DFT results

Formula & Space group & Case & Functional & Volume [Å³/atom] & experiment \\
\hline
trigonal Rb$_2$NaH$_2$(BH$_4$) & No. 156 & - & r²SCAN+rVV10 & 16.4 & - \\
cubic Fe$_3$GaH & No. 221 & - & r2SCAN meta-GGA & 10.1 & - \\
elpasolite Rb$_2$NaScF$_6$ & - & - & r²SCAN+rVV10 & 15.4 & - \\
monoclinic Cs$_4$PbSe$_3$ & No. 8 & - & GGA-PBE & 49.4 & - \\
tetragonal ordered Cs$_{0.25}$Li$_{0.75}$Cl & No. 119 & - & r2SCAN meta-GGA & 24.1 & - \\
orthorhombic BaIn$_2$Br$_4$ & No. 59 & - & r²SCAN+rVV10 & 33.0 & - \\
CsPdCl3 & Pm-3m & no spin & r²SCAN+rVV10 & 24.6 & - \\
grumiplucite (Bi$_2$HgS$_4$) & - & - & r2SCAN meta-GGA & 26.2 & volume = 25.32 Å³/atom (diffraction) \\